{"compound": "LaPdZnGe2", "space_group": "I-4m2", "method": "SevenNet-l3i5 (machine-learned potential)", "mean atomic volume [Å³ per atom]": 19.7}
{"compound": "monoclinic TiHf2O6", "space_group": "C2/m", "method": "SevenNet-l3i5 (machine-learned potential)", "mean atomic volume [Å³ per atom]": 13.8}
{"compound": "Cu3Au-type Ag3Au", "method": "OFR2", "mean atomic volume [Å³ per atom]": 16.8}
{"compound": "Zr2C", "space_group": "P-31m", "method": "rSCAN", "mean atomic volume [Å³ per atom]": 17.0}
{"compound": "trigonal Ga2InAsSb2", "space_group": "P3m1", "method": "DFT (LDA)", "mean atomic volume [Å³ per atom]": 27.8}
{"compound": "tetragonal Ga3B4P7", "space_group": "I-4m2", "system": "(100)-plane biaxial strain: -1%", "method": "MACE-MPA-0 (machine-learned potential)", "mean atomic volume [Å³ per atom]": 14.7}
{"compound": "tetragonal Ag2YMg", "space_group": "P4/mmm", "method": "hybrid DFT (HSE06)", "mean atomic volume [Å³ per atom]": 21.6}
{"compound": "orthorhombic InSc2Mg", "space_group": "Cmcm", "method": "optB88-vdW", "mean atomic volume [Å³ per atom]": 22.1}
{"compound": "trigonal Nb3ZrS8", "space_group": "P-3m1", "method": "BEEF-vdW", "mean atomic volume [Å³ per atom]": 21.8}
{"compound": "rhombohedral Ga2Cd2O5", "space_group": "R3m", "method": "DFT-PBEsol", "mean atomic volume [Å³ per atom]": 12.5}
{"compound": "hexagonal CuBaAs", "space_group": "P-6m2", "method": "DFT-PBEsol", "mean atomic volume [Å³ per atom]": 24.1}
{"compound": "InGa6AlN8", "space_group": "P-42m", "method": "DFT-PBEsol", "mean atomic volume [Å³ per atom]": 11.7}
{"compound": "monoclinic PbHgK2O4", "space_group": "P2/m", "method": "HISS+SOC", "mean atomic volume [Å³ per atom]": 15.5}
{"compound": "IrLiIn2", "space_group": "Fm-3m", "method": "DFT (r2SCAN)", "mean atomic volume [Å³ per atom]": 17.0, "lab value": "volume 16.88 Å³/atom (diffraction)"}
{"compound": "trigonal BiSBr", "space_group": "P3m1", "method": "r2SCAN+rVV10", "mean atomic volume [Å³ per atom]": 29.8, "lab value": "BiSBr (Pnma): volume 26.00 Å³/atom (diffraction)"}
{"compound": "trigonal Ca2SrTe3", "space_group": "P-3m1", "method": "DFT-PBEsol", "mean atomic volume [Å³ per atom]": 32.8}
{"compound": "Ba2AlNbO6", "space_group": "Fm-3m", "system": "+1% uniaxial strain along [111]", "method": "DFT-PBEsol", "mean atomic volume [Å³ per atom]": 12.6}
{"compound": "tetragonal Pt3W", "space_group": "I4/mmm", "system": "at 5 GPa", "method": "WC", "mean atomic volume [Å³ per atom]": 14.9}
{"compound": "tetragonal AgCsC2", "space_group": "P4/mmm", "method": "rMS-RPBEl", "mean atomic volume [Å³ per atom]": 33.5}
{"compound": "tetragonal AlTa4Si", "space_group": "I422", "method": "PET-OMat-S (machine-learned potential)", "mean atomic volume [Å³ per atom]": 16.7}
{"compound": "ScInN2", "space_group": "R3m", "system": "-1.5% biaxial strain in the (0001) plane", "method": "PET-MAD-S 1.6+D3(BJ) (machine-learned potential)", "mean atomic volume [Å³ per atom]": 14.6}
{"compound": "rhombohedral SnLa2N", "space_group": "R-3m", "method": "BEEF-vdW", "mean atomic volume [Å³ per atom]": 25.6}
{"compound": "monoclinic ZrO2", "space_group": "C2/m", "method": "vdW-DF-C09", "mean atomic volume [Å³ per atom]": 14.8, "lab value": "ZrO2 (P21/c): volume 11.74 Å³/atom (diffraction)"}
{"compound": "monoclinic In2Na2Se3Te", "space_group": "C2", "method": "DFT-PBEsol", "mean atomic volume [Å³ per atom]": 31.6}